{"formula": "thorium palladium silicide ThPd2Si2", "sg": "I4/mmm", "xc": "AM05", "calculated band gap [eV]": 0.00}
{"formula": "tantalum niobium vanadium oxide TaNb2VO10", "sg": "Amm2", "xc": "PBE", "calculated band gap [eV]": 1.81}
{"formula": "magnesium lanthanum oxide MgLa2O4", "sg": "I4/mmm", "case": "+2.25% shear strain between [110] and [001]", "xc": "r2SCAN+D4", "calculated band gap [eV]": 2.88}
{"formula": "ZrSi3O8", "sg": "P2/m", "xc": "rSCAN", "calculated band gap [eV]": 1.78}
{"formula": "chromium zirconium nitride CrZr2N3", "sg": "I4/mmm", "xc": "WC", "calculated band gap [eV]": 0.00}
{"formula": "MoSeTe", "case": "nanosheet, +1.5% uniaxial strain in its plane, at right angles to a shortest lattice vector, other dimensions held", "xc": "PBEsol", "calculated band gap [eV]": 1.22}
{"formula": "CuAu-ordered Ga2PAs", "sg": "P-4m2", "case": "+1% uniaxial strain along [001]", "xc": "HSE06@PBE", "calculated band gap [eV]": 1.81, "expt.": "unstrained Ga2PAs (alloy, F-43m): band gap 2.0 eV (300 K)"}
{"formula": "willemite-II silicon nitride", "xc": "r2SCAN", "calculated band gap [eV]": 4.74, "expt.": "Si3N4 (amorphous): band gap 5.0 eV (stoichiometric)"}